CrAg$_3$O$_4$Br (space group P4/nmm) was studied in DFT (LDA), where its volume equals 15.1 Å3/atom.

Within PET-MAD-S 1.6 (machine-learned potential), As4Na4SbV (space group I222, no. 23) is found to have a volume of 26.8 Å3/atom.

Within DFT-PBEsol, CrB4 (space group Immm) is found to have a DOS within ~0.4 eV of E$_F$ of 0.130 states/eV per atom.

Within DFT-PBEsol, the (11-20) surface of In2AsSb (space group P3m1) (8.9 Å film) is found to have a mean NN distance of 2.660 angstrom, a slab thickness between the outermost nuclei of 7.582 angstrom and a closest atom–atom distance of 2.596 angstrom.

Within DFT-PBEsol, a neutral Hf-on-Ba antisite defect (Hf$_{Ba}$) (site 2 of 2) in barium hafnium lead oxide Ba$_3$HfPb$_2$O$_9$ (space group P4/mmm) (supercell of 30 atoms) is found to have a DOS within ~0.4 eV of E$_F$ of 0.111 states/eV per atom.

A neutral Te-on-Sb antisite defect (Te$_{Sb}$) (site 2 of 2) in hexagonal GeSb$_4$Te$_7$ (supercell of 36 atoms) was studied in r2SCAN+rVV10, where its mean outward relaxation of the nearest neighbours around the defect equals 0.025 angstrom and its displacement d$_{max}$ of the most displaced host atom equals 0.053 angstrom.

A S dopant on a Sb site (S$_{Sb}$) in Ga$_3$As$_2$Sb (space group P3m1) (sublattice concentration 1/4) was studied in PET-OMAD-S (machine-learned potential), where its energy of substitution equals -0.82 eV.

The (0001) face of scandium indium oxide ScInO$_3$ (space group R-3) (14.3 Å thin film) was studied in DFT-r2SCAN, where its calculated band gap equals 3.45 eV.

Sn$_2$SiGeO$_8$ (space group Immm) was studied in DFT-PBEsol, where its B$_0$ equals 228 GPa.

TaMn2Al (space group Fm-3m) was studied in DFT (LDA), where its DOS within ~0.2 eV of E$_F$ equals 0.847 states/eV per atom, its mean Fermi speed equals 2.290 10⁵ m/s, its spin polarization ratio near the Fermi energy equals -77.52 % and its largest atomic spin magnetic moment equals 1.065 Bohr magnetons.

Within PBEsol+D3(BJ), Cd4Te3S (space group P-43m) is found to have a harmonic average of the effective mass of holes over crystal directions of 0.166 mₑ, an arithmetic mean of the Voigt and Reuss shear moduli of 11.08 GPa, a VRH Young's modulus of 30.87 GPa, a mixing energy relative to CdTe and CdS in the F-43m structure of 22.96 meV atom⁻¹, a Voigt-Reuss-Hill Poisson ratio ν$_{VRH}$ of 0.393 and a longitudinal sound speed in the polycrystalline material of 3.297 km/s.

Within revPBE, a neutral C-site vacancy (V$_{C}$) in 2H-SiC (C-rich limit, 36-atom supercell) (remark: doubtful: it includes the strain energy of another functional's geometry) is found to have a ΔE$_f$ of 4.62 eV.

Within DFT-PBEsol, Sc substituting for Ta in TiNb2TaC4 (space group P2/m) (1 in 4) is found to have an energy of substitution of -0.23 eV.

Within DFT-PBEsol, B2 FeCo is found to have a lattice parameter a of 2.798 angstrom. Experiment gives FeCo (Pm-3m) a = 2.86 Å (wairauite).

the molybdenum arsenide Mo$_5$As$_4$ (space group I4/m) was studied in DFT-PBEsol, where its lattice parameter a equals 9.572 angstrom, its c-axis lattice parameter equals 3.246 angstrom, its crystal density equals 8.704 g/cm^3, its mean NN distance equals 2.512 angstrom and its closest atom–atom distance equals 2.479 angstrom. When it is measured, a = 9.601, c = 3.278 Å (Ti5Te4 type).

the potassium iron arsenide KFe$_2$As$_2$ (space group I4/mmm) was studied in DFT-PBEsol, where its DOS within ~0.2 eV of E$_F$ equals 0.864 states/eV per atom, its spin polarization ratio near the Fermi energy equals -65.77 % and its largest atomic spin magnetic moment equals 0.931 Bohr magnetons.

CsRbSn4Cl5Br5 (space group P1) was studied in DFT-PBE, where its mixing energy relative to Cs$_2$Sn$_4$Cl$_5$Br$_5$ and Rb$_2$Sn$_4$Cl$_5$Br$_5$ in the Cm structure equals 0.535 meV atom⁻¹.

Within DFT-PBEsol, a BAlNP(11-20) slab (space group R3m) (4.7 Å thin film) is found to have a conduction band minimum below the vacuum level of 4.74 eV.

The (010) surface of MgCdZn4O6 (space group Cm) (5.0 Å film) was studied in DFT-PBE, where its valence band maximum below the vacuum level equals 6.38 eV.

Within DFT-r2SCAN, an Al dopant on a Si site (Al$_{Si}$) (site 2 of 2) in Ge$_3$Si$_3$N$_8$ (space group C2) (sublattice concentration 1/6) is found to have a lattice parameter a of 9.413 angstrom, a b-axis lattice constant of 6.646 angstrom, a c-axis lattice parameter of 6.641 angstrom, a mean dopant–neighbour distance over the 4 closest atoms of 1.853 angstrom and a ΔV$_{atom}$/V$_{atom}$ of 1.577 %.

Within DFT-PBEsol, a neutral As-on-In antisite defect (As$_{In}$) in indium arsenide InAs (supercell of 32 atoms) is found to have a mean outward relaxation of the nearest neighbours around the defect of -0.021 angstrom and a displacement d$_{max}$ of the most displaced host atom of 0.021 angstrom.

Within optB88-vdW, the (10-10) facet of GaVC2 (space group P63mc) (film 5.7 angstroms in thickness) is found to have a conduction band minimum below the vacuum level of 4.86 eV.

a rock-salt ZrC(001) slab (18.8 Å thin film) was studied in DFT-PBE, where its surface energy per unit area equals 1.60 J m⁻². In the lab, ZrC (Fm-3m) shows a mean surface energy of 0.9 J/m².

A neutral Te-on-Bi antisite defect (Te$_{Bi}$) in a sheet of BiSbTe$_3$ (supercell of 35 atoms) was studied in DFT-PBE, where its vertical distance between the top and bottom atoms equals 7.512 angstrom, its mean outward relaxation of the nearest neighbours around the defect equals -0.078 angstrom and its displacement d$_{max}$ of the most displaced host atom equals 0.129 angstrom.

Within HSE06@PBE, the (001) surface of TeO2 (space group P43212) (5.6 Å film) is found to have a calculated band gap of 2.07 eV. In the lab, bulk TeO2 (P41212) shows a band gap of 3.58 eV (powder, 295 K, diffuse reflectance).

Within DFT (LDA), a beta-ZrSi(001) slab (space group Cmcm) (13.2 Å thin film) is found to have a DOS within ~0.2 eV of E$_F$ of 0.370 states/eV per atom.

A sheet of BiSb3Te4Se2 was studied in DFT-PBE, where its lattice parameter a equals 4.257 angstrom, its b-axis lattice constant equals 7.382 angstrom and its vertical distance between the top and bottom atoms equals 7.353 angstrom.

Within DFT-PBE, intermetallic CoAg$_2$Cu (space group P4mm) is found to have a DOS within ~0.2 eV of E$_F$ of 0.802 states/eV per atom, a mean Fermi speed of 3.064 10⁵ m/s, a spin polarization ratio near the Fermi energy of -69.54 % and a largest atomic spin magnetic moment of 1.634 Bohr magnetons.

an intermetallic MnCo(11-20) slab (space group P-6m2) (4.9 Å thin film) was studied in DFT-PBEsol (remark: doubtful), where its DOS within ~0.2 eV of E$_F$ equals 1.986 states/eV per atom.

Li$_7$NaB$_4$O$_{10}$ (space group P1) was studied in DFT (LDA) (remark: doubtful: it includes the strain energy of another functional's geometry), where its mixing energy relative to Na$_4$B$_2$O$_5$ and Li$_4$B$_2$O$_5$ in the C2/c structure equals 18.32 meV atom⁻¹.

a MgSiN$_2$(11-20) slab (space group R-3m) (4.2 Å thin film) was studied in DFT-PBEsol, where its conduction band minimum below the vacuum level equals 3.54 eV.

Si4C (space group I-4m2) was studied in Tersoff (force field) (remark: doubtful: it relaxed to a cell whose proportions differ from the given one's by over 8%), where its volume equals 15.3 Å3/atom.